Computed values

Zn₂As₂O₇ (space group C2/c)
functional: r²SCAN
atomic volume: 12.4 Å^3/atom

Ca3PN (space group Pnma)
functional: r²SCAN
atomic volume: 20.8 Å^3/atom
experiment: Ca3PN (Pm-3m): volume = 21.16 Å³/atom (diffraction)

Ti₂V₅W₅Cd₆ (space group Amm2)
functional: r²SCAN
atomic volume: 17.0 Å^3/atom

SeO₂ (space group P2₁)
functional: r2SCAN+rVV10
atomic volume: 15.3 Å^3/atom
experiment: SeO2 (P42/mbc): volume = 14.65 Å³/atom (173 K, diffraction)

SiTe2 (space group I-42d)
functional: r²SCAN
atomic volume: 68.9 Å^3/atom

Hf₅Ir₃B (space group P6₃/mcm)
functional: GGA-PBEsol
atomic volume: 16.9 Å^3/atom

ReAu₅Bi₆Sb₆ (space group P3̄)
functional: r²SCAN
atomic volume: 26.4 Å^3/atom

MgZnTe₂ (space group I4̄2d)
functional: r²SCAN
atomic volume: 31.2 Å^3/atom